Computed values

When the (100) orthorhombic AlFeF5 surface [Immm] (7.2 Å thin film) is calculated with PBEsol, the mean distance to the nearest neighbour is 1.812 Å, the distance between the film's outermost nuclei is 5.768 Å and the shortest distance between two atoms is 1.717 Å.
We ran PBE on the (10-10) δ-Al3Ni2 surface (3.5 Å thin film) and found that its mean distance to the nearest neighbour is 2.398 Å, its distance between the film's outermost nuclei is 2.264 Å and its shortest distance between two atoms is 2.395 Å.
When a neutral vacancy on the niobium sublattice (next to 5 C) in hexagonal NbTiCN [P-6m2] (36-atom simulation cell) is calculated with rev-vdW-DF2, the density of states within about 0.4 eV of the Fermi level is 0.401 states/eV per atom.
We ran PBE on the (100) monoclinic Ge2Si surface [C2/m] (6.0 Å thick hydrogen-passivated film) and found that its surface energy relative to the bulk and H2 molecules is 0.247 J/m².
When the (10-10) surface of In6PN5 [P31m] (10.9 Å film) is calculated with PBEsol, the ionization energy is 5.04 eV.
We ran PBE+D3 on a sulfur atom occupying a nitrogen lattice site (site 1 of 8) in monoclinic Sn3Ge2SiN8 [Pm] (12.5% S doping) and found that its theoretical gap between filled and empty levels is 0.000 eV.
When the (11-20) surface of MgCdZnO3 [P3m1] (8.4 Å film) is calculated with PBE, the surface energy is 0.79 J/m2.
When orthorhombic FeMnPBr [Pmm2] is calculated with rVV10, the Poisson's ratio (Hill average) is 0.281.
We ran LDA on the (110) B3 zinc oxide surface (11.3 Å thin film) (remark: doubtful: it includes the strain energy of another functional's geometry) and found that its surface energy is 1.18 J/m2.
When a sodium atom occupying a magnesium lattice site in tetragonal magnesium aluminate [I4_1/amd] (1 out of 4) is calculated with PBE, the lattice constant a is 5.816 Å, the lattice constant c is 8.233 Å, the mean distance from the doped site to its 4 nearest neighbours is 2.102 Å and the change in volume per atom is 2.291 %.
We ran PBE+D3(BJ) on a two-dimensional structure of rhombohedral bismuth triiodide [R-3] (N = 2 layers) and found that its mean distance to the nearest neighbour is 3.094 Å, its height between the outermost atoms is 10.56 Å and its mean spacing of the layers is 6.917 Å.
We ran PBEsol on the (110) cubic Fe2TaSc surface [Fm-3m] (6.4 Å thin film) (remark: doubtful) and found that its work function is 4.27 eV.
When orthorhombic ZrHfS2O2 [Cmmm] is calculated with PBE (remark: doubtful: the cell and its end members may not have kept one structure), the energy of mixing from HfZrO4 and HfZrS4 in the Cmmm structure is 104.4 meV/atom.
Experiment gives bulk ZrO2 (monoclinic, P21/c) a smallest direct gap of 5.3 eV (electron energy loss spectroscopy). We ran PBE on the (001) rutile-type zirconia surface (6.5 Å thin film) and found that its theoretical smallest direct gap is 4.005 eV.
When tetragonal HfGeTi2O8 [I-4m2] is calculated with WC, the hole mass (harmonic mean over directions) is 1.891 m_e.
We ran PBEsol on a neutral vacancy on the magnesium sublattice (site 1 of 2) in monoclinic Mg6SeSTe4 [C2/m] (36-atom simulation cell) and found that its mean outward shift of the defect site's first shell of neighbours is 0.073 Å and its largest shift of a host atom is 0.265 Å.
We ran PBEsol on the (110) fluorite-type cobalt disilicide surface (3.8 Å thin film) and found that its density of states within about 0.2 eV of the Fermi level is 0.612 states/eV per atom.
When a neutral vacancy on the tellurium sublattice (site 2 of 3) in monoclinic arsenic telluride [C2/m] (30-atom supercell, As-rich conditions) is calculated with PET-OMat-S+D3(BJ) (machine-learned potential), the defect formation energy is 1.36 eV.
When a sheet of WSSe [Pm] (4 layers) is calculated with PBE+D3(BJ), the mean distance to the nearest neighbour is 2.450 Å, the height between the outermost atoms is 22.22 Å and the mean spacing of the layers is 6.306 Å.
We ran SevenNet-0 (machine-learned potential) on a neutral N vacancy (site 2 of 6) in In2GaN3 [P3m1] (36-atom cell, from the pure elements) and found that its defect formation energy is 1.00 eV.
When rhombohedral HgCdSSe [R3m] is calculated with r2SCAN, the energy of formation is -0.49 eV/atom.
We ran r2SCAN on a germanium atom occupying a gallium lattice site in orthorhombic GaIn2P3 [Imm2] (1 out of 5) and found that its lattice constant a is 4.125 Å, its lattice constant b is 12.17 Å, its lattice constant c is 5.729 Å, its mean distance from the doped site to its 4 nearest neighbours is 2.426 Å and its change in volume per atom is 0.652 %.
We ran LDA on a two-dimensional structure of trigonal GaInS2 [P-3m1] (N = 3 layers) and found that its mean electron mass is 0.18 m_e.
We ran PBEsol on cubic niobium [Im-3m] and found that its density of states within about 0.4 eV of the Fermi level is 1.349 states/eV per atom.